Calculated properties

HSE06 hybrid DFT predicts that B-V2O5 (C2/c) has a ρ of 4.221 g/cm3, a ⟨d_NN⟩ of 1.666 Å, a unit-cell parameter a of 11.76 Å, a length of lattice vector b of 4.644 Å, a cell length c of 5.393 Å and a lattice angle β of the conventional cell of 103.7 deg. In the lab, it shows a = 11.972, b = 4.702, c = 5.325 Å (powder, X-ray diffraction, on the paper's own axes). In the lab, V2O5 (Pmmn) shows a density of 3.335 g/cm³. r2SCAN meta-GGA predicts that CoB (Cmcm) (applied [010]–[100] shear of +1.12%) has a minimum optical phonon frequency ω_min at the Γ point (imaginary modes negative) of 193.1 cm-1. r2SCAN+D3(BJ) gives In3P2Sb (I-4m2) (remark: doubtful: it includes the strain energy of another functional's geometry) an enthalpy of formation of -0.3 eV atom⁻¹. DFT (PBEsol) gives MgCdS2 (P1) a mean clamped-ion dielectric constant of 5.382 and an orientationally averaged refractive index in the long-wavelength limit of 2.320. SevenNet-0 (machine-learned potential) predicts that ordered Sn0.25Si0.75 (Cm) (under biaxial strain of +3% in the (001) plane, other dimensions fixed) has a strain-induced change in total energy of 19.02 meV/atom and an average in-plane stress (σ_xx + σ_yy)/2 (tensile > 0) of 4.026 GPa. vdW-DF2 gives TlLiS (P4/nmm) a second-order elastic constant C13 of 13.87 GPa, a second-order elastic constant C33 of 18.58 GPa, a second-order elastic constant C44 of 2.93 GPa, a Poisson's ratio from the Hill-averaged bulk and shear moduli of 0.333, a polycrystalline longitudinal sound velocity of 2.304 km s⁻¹ and a transverse wave speed c_T in a polycrystalline solid of 1.153 km s⁻¹. HSE06 hybrid DFT predicts that Cd2AsI (I-42d) has a ρ of 5.144 g/cm3, a ⟨d_NN⟩ of 2.707 Å, a unit-cell parameter a of 6.513 Å, a cell length c of 12.98 Å and an average distance from the I site to its 4 nearest neighbors of 3.123 Å. DFT (PBEsol) gives SnAuZr5Hf (Pmm2) a polycrystalline longitudinal sound velocity of 4.689 km s⁻¹, a transverse wave speed c_T in a polycrystalline solid of 2.627 km s⁻¹ and an elastic Debye temperature θ_D of 317.1 K. AM05 predicts that AlZnRh2 (P4/mmm) has a theoretical band gap of 0.0 eV. r2SCAN meta-GGA predicts that AuAgBa2Sb2 (Pc) has a minimum distance from Sb to its nearest neighbors of 2.755 Å and a distance from Sb to its farthest first-shell neighbor of 2.783 Å. HSE06 hybrid DFT gives ordered Ba0.25Sr0.75S (P4/mmm) (at a pressure of 2 GPa) a unit-cell parameter a of 4.292 Å, a cell length c of 12.11 Å, a ρ of 3.934 g/cm3, a ⟨d_NN⟩ of 2.979 Å and an average distance from the Sr site to its 6 nearest neighbors of 3.023 Å. HSE06 hybrid DFT predicts that BiIrLiAsO6 (R3) has a m_e* of 0.93 m₀.